Simulation summary

## V₁₃Mo₃ (space group Amm2, #38)
r2SCAN results
average volume per atom: 13.8 Å³ per atom

## Sc2In3 (space group P4/m)
r2SCAN results
average volume per atom: 22.6 Å³ per atom

## CsCdZnF₆ (space group Imma, #74)
r2SCAN results
average volume per atom: 16.9 Å³ per atom

## MgAl₂O₄ (magnesium aluminium oxide) (space group P3m1, #156)
r2SCAN results
average volume per atom: 9.4 Å³ per atom
measured: MgAl2O4 (Fd-3m): volume 9.42 Å³/atom (diffraction)

## LiAgSn₂S₄ (space group Fmm2, #42)
r2SCAN results
average volume per atom: 23.5 Å³ per atom

## Li2PbRuF8 (space group C2/m)
r2SCAN results
average volume per atom: 13.4 Å³ per atom

## MnFe₂AuN (space group P4/mmm, #123)
r2SCAN results
average volume per atom: 12.1 Å³ per atom

## BaSrAg2 (space group Fm-3m)
r2SCAN results
average volume per atom: 31.9 Å³ per atom

## Ti₂NiRh₂CuAl₂ (space group P4̄m2, #115)
r2SCAN results
average volume per atom: 13.6 Å³ per atom

## Sc₃Pd₂Ga₉ (space group Immm, #71)
r2SCAN results
average volume per atom: 16.7 Å³ per atom

## Y2GaAl (space group P21/m)
r2SCAN results
average volume per atom: 24.7 Å³ per atom

## Ba₂CdSi₂O₇ (space group P4̄2₁m, #113)
r2SCAN results
average volume per atom: 16.2 Å³ per atom